| crystal | symmetry | case | functional | remark | result | measured |
|---|---|---|---|---|---|---|
| NbZr₄C₄ | I4/m | (310) surface | GGA-PBEsol | - | workfunction 3.70 eV | - |
| AlSe | R3m | - | r2SCAN+rVV10 | - | density 3.52 g/cm³; signed distance to the hull of all other phases (positive above) 11 meV atom⁻¹; cohesive energy (E_coh) 4.04 eV/atom | - |
| Zn₇Pt₄La₃ | Immm | - | r²SCAN | - | volume per atom 19.2 Å3/atom | - |
| Fe₇Mn₂ | P3̄m1 | - | r²SCAN | - | total magnetic moment per atom 2.89 μB/atom | - |
| MnIr2 | Cmcm | - | r²SCAN | - | rigidity modulus 162 GPa; Young modulus 402 GPa | - |
| InZnAgSe₃ | I4̄2d | - | r2SCAN+rVV10 | - | incompressibility 59 GPa | - |
| Ti₃GeC₂ MAX phase | - | - | r2SCAN+rVV10 | - | incompressibility 192 GPa | bulk modulus = 169 GPa (sound velocities) |
| Sc₂Ge₂O₇ | Fd3̄m | (100) surface | r²SCAN | a learned potential puts a cut that couldn't be used 0.37 J/m² lower | electron affinity χ from a semilocal functional 3.56 eV; IE (semilocal DFT) 7.81 eV | - |
| Cu2TeCl2 | P-1 | - | r2SCAN+rVV10 | - | ΔHf -0.51 eV/atom | - |
| ordered In₀.₇₅Ga₀.₂₅P | P4̄3m | gap: HSE06, wavelength: 589, thickness: 500 | r2SCAN with independent particles and HSE06's gap, at long wavelengths | - | long-wavelength refractive index (IPA) 3.02; Δn(ω→0) in the IPA 0.000 | - |
| In₂Te₂S | Cc | - | r2SCAN+rVV10 | - | density 5.32 g/cm³; signed distance to the hull of all other phases (positive above) 46 meV atom⁻¹; cohesive energy (E_coh) 3.17 eV/atom | - |
| TiS₃ | P2₁/m | - | r2SCAN+D4 | - | volume per atom 18.7 Å3/atom | volume = 18.12 Å³/atom (293 K, diffraction) |
| ErKTe₂ | R3̄m | - | derived from HSE06, and from the study of doping limits (r2SCAN+rVV10, against HSE06's band edges) | - | doping-limit window width 3.19 eV | - |
| InCdPS | I2₁2₁2₁ | - | r²SCAN | - | rigidity modulus 24 GPa; Young modulus 63 GPa | - |
| Al₃Ag₂Y | P6/mmm | - | r²SCAN | - | incompressibility 99 GPa | - |
| BaCu2GeS4 | P3121 | (10-12) surface | HSE06, as a correction to r2SCAN+rVV10 | - | HSE06 depth of the valence band maximum below the vacuum level 5.50 eV; EA (HSE06, most stable surface) 3.08 eV | - |
| ordered SiTe₀.₅S₀.₅ | Pmc2₁ | - | r2SCAN+D4 | - | volume per atom 22.6 Å3/atom | - |
| ZnGd | Pm3̄m | (210) surface | r²SCAN | - | workfunction 3.35 eV | - |
| V₃InO₉ | C2/c | - | r2SCAN+U | - | rigidity modulus 21 GPa; Young modulus 52 GPa | - |
| Bi₂Te₃ | R3̄m | Zr-for-Bi substitution (Zr_Bi) | a hydrogen-like model (on r2SCAN+rVV10's band mass) | a hydrogen-like estimate | donor level below the CBM (HSE06) 0.00 eV; HSE06 ionization energy of the deepest defect level, measured from the nearer band edge 0.00 eV | - |
| rhombohedral Ti₂CuS₄ | - | (011̄8) surface | r²SCAN | - | specific surface energy 0.63 J/m² | - |
| ordered Bi₂Se₀.₅S₂.₅ | C2/m | C interstitial defect (Cᵢ) | the study of a defect (r2SCAN+rVV10, against HSE06's band edges) | - | formation energy of the defect with the Fermi level at mid-gap, under growth conditions that favour it -0.07 eV; interstitial formation energy at mid-gap (elemental reference) -0.07 eV | - |
| ordered Cd₀.₈Zn₀.₂Te | I4̄ | (120) surface | r²SCAN | - | specific surface energy 0.28 J/m² | - |
| Ti₅Si₄ | Pnma | - | r²SCAN | - | calculated bandgap energy 0.00 eV | - |